Task: estimate the r2SCAN+D3(BJ) result for HgF (I4/mmm) (at 2 GPa).
Answer: computed lowest direct bandgap 2.881 eV

Q: What does r2SCAN0 give for orthorhombic As₂GaIn₂Sb (Imm2, No. 44)?
A: The computed lowest direct bandgap is 1.197 eV.

Q: What does HSE06 hybrid DFT give for PtCuPS2 (Cmc21)?
A: The computed lowest direct bandgap is 1.343 eV and the hole eff. mass (directional harmonic avg.) is 0.453 mₑ.

Q: What does DD-r2SCANH give for SNF (P-421c)?
A: The computed lowest direct bandgap is 6.907 eV.

Q: What does MN15 give for TiNH (F-43m)?
A: The computed lowest direct bandgap is 2.918 eV.

Task: estimate the HSE06 hybrid DFT result for rhombohedral InS₆Y₃ (R3, No. 146).
Answer: computed lowest direct bandgap 3.120 eV and hole eff. mass (directional harmonic avg.) 0.722 mₑ

Q: What does DFT (PBEsol) give for trigonal BBaBrO₃Pb (P3, No. 143)?
A: The computed lowest direct bandgap is 4.075 eV.

Q: What does MN15-L give for CaMg2N2 (P-3m1)?
A: The computed lowest direct bandgap is 2.551 eV.
Experiment gives it a band gap of 3.2 eV (trigonal P-3m1, powder, 300 K, diffuse reflectance).

Q: What does revTPSS give for rhombohedral BrF₂Rb (R3̄m, No. 166) (lattice fixed to that of KBrF₂) (remark: doubtful: a control may not isolate what it is meant to, or may not be quite as described)?
A: The computed lowest direct bandgap is 3.367 eV.

Task: estimate the HSE06 hybrid DFT result for monoclinic La₄SSe₅ (Pm, No. 6).
Answer: computed lowest direct bandgap 1.543 eV

Task: estimate the HSE06 hybrid DFT result for orthorhombic Al₅P₄Sb (Imm2, No. 44) (lattice fixed to that of Ga₅P₄Sb).
Answer: computed lowest direct bandgap 1.164 eV

Task: estimate the mBJ result for rhombohedral Cd₅Mg₃S₈ (R3m, No. 160).
Answer: computed lowest direct bandgap 3.021 eV

Q: What does DFT (PBEsol) give for monoclinic BaS₂Sn (P2₁/m, No. 11)?
A: The computed lowest direct bandgap is 0.819 eV.
Experiment gives BaS2Sn (monoclinic, P21/c) a band gap of 2.4 eV.

Task: estimate the LC-ωPBE result for tetragonal BiCu₂LaO₂Se₂ (P4mm, No. 99) ((100) biaxial strain, ε∥ = +1.5%, ε⊥ = 0).
Answer: computed lowest direct bandgap 5.251 eV

Task: estimate the HSE06 hybrid DFT result for orthorhombic Al₃InN₄ (Pmm2, No. 25).
Answer: computed lowest direct bandgap 3.275 eV

Task: estimate the DD-r2SCANH result for hexagonal BrFr₆ISe₂ (P6̄m2, No. 187) (biaxially strained by +2% in the (0001) plane).
Answer: computed lowest direct bandgap 3.153 eV